Calculated properties

Task: estimate the GGA-PBEsol result for SrCdTl2 [P4/mmm].
Answer: volume per atom 28.0 A^3/atom

Q: What does r²SCAN give for Mg2Rh4TlSn [R-3m]?
A: The volume per atom is 15.8 A^3/atom.

Task: estimate the r2SCAN+rVV10 result for LiGe2SbO6 [C2/c].
Answer: volume per atom 12.2 A^3/atom

Q: What does r²SCAN give for Tl2BaS2 [R-3m]?
A: The volume per atom is 32.1 A^3/atom.

Task: estimate the r2SCAN+rVV10 result for CuCd2I5 [P2_1/m].
Answer: volume per atom 34.0 A^3/atom

Q: What does r²SCAN give for SrGe2OF4 [I4/mmm]?
A: The volume per atom is 15.2 A^3/atom.

Q: What does r2SCAN+D3 give for fluorite-type strontium chloride?
A: The volume per atom is 28.0 A^3/atom.
In the lab, it shows a volume of 28.23 Å³/atom (diffraction).

Q: What does r²SCAN give for BaPd3In2 [P6/mmm]?
A: The volume per atom is 22.0 A^3/atom.

Q: What does r2SCAN+rVV10 give for SrCuTeF [P4/nmm]?
A: The volume per atom is 20.3 A^3/atom.

Q: What does r²SCAN give for Ruddlesden-Popper Sr2TiO4 [I4/mmm]?
A: The volume per atom is 13.6 A^3/atom.
As measured, Sr2TiO4 (I4/mmm) has a volume of 13.58 Å³/atom (diffraction).

Task: estimate the r2SCAN+rVV10 result for Li4SbBr [I4_1/a].
Answer: volume per atom 23.2 A^3/atom

Q: What does r2SCAN+rVV10 give for Zr2CdTe [Fm-3m]?
A: The volume per atom is 21.8 A^3/atom.

Q: What does GGA-PBE give for RuBe12 [I4/mmm]?
A: The volume per atom is 8.2 A^3/atom.

Q: What does r²SCAN give for NiPo2Cl [R-3m]?
A: The volume per atom is 25.0 A^3/atom.

Q: What does r2SCAN+rVV10 give for MgRhH [P4/mmm]?
A: The volume per atom is 10.9 A^3/atom.

Q: What does optB86b-vdW give for TlScO2 [Pmmn]?
A: The volume per atom is 16.4 A^3/atom.

Q: What does r2SCAN+rVV10 give for Cs2ZnSiTe4 [C2]?
A: The volume per atom is 38.8 A^3/atom.

Q: What does GGA-PBE give for BaAuSi [P-6m2]?
A: The volume per atom is 27.5 A^3/atom.

Task: estimate the r2SCAN+rVV10 result for AgSbS2 (silver antimony sulfide) [R-3m].
Answer: volume per atom 20.9 A^3/atom
As measured, AgSbS2 (C2/c) has a volume of 23.17 Å³/atom (diffraction).

Q: What does GGA-PBEsol give for NaFe2As2 [I4/mmm]?
A: The volume per atom is 15.8 A^3/atom.

Task: estimate the r²SCAN result for LiCdBS3 [P1].
Answer: volume per atom 20.2 A^3/atom

Q: What does r²SCAN give for BaBe2(PO4)2 [C2/c]?
A: The volume per atom is 12.2 A^3/atom.

Q: What does r²SCAN give for Y4As3Se [Pm-3m]?
A: The volume per atom is 24.4 A^3/atom.

Q: What does r2SCAN+rVV10 give for K3BP2 [P2_1/c]?
A: The volume per atom is 29.8 A^3/atom.
Experiment gives K3BP2 (C2/c) a volume of 29.20 Å³/atom (diffraction).

Task: estimate the r²SCAN result for Mg2PtAl [P6_3/mmc].
Answer: volume per atom 17.7 A^3/atom

Q: What does r²SCAN give for Rb3TmU3O12 [R-3m]?
A: The volume per atom is 16.4 A^3/atom.

Task: estimate the r2SCAN+U result for Ni3CoO4 [R-3m].
Answer: volume per atom 9.3 A^3/atom

Q: What does rev-vdW-DF2 give for CaSn2Ge3Te6 [Pm]?
A: The volume per atom is 30.7 A^3/atom.

Task: estimate the r2SCAN+rVV10 result for LuScTeO6 [P312].
Answer: volume per atom 12.4 A^3/atom

Q: What does r²SCAN give for TlPb3S4 [Pm-3m]?
A: The volume per atom is 26.1 A^3/atom.

Q: What does r2SCAN+rVV10 give for Li3TlCl2 [P-3m1]?
A: The volume per atom is 18.8 A^3/atom.

Task: estimate the r2SCAN+rVV10 result for Pb3SnSe3Br2 [P3m1].
Answer: volume per atom 30.5 A^3/atom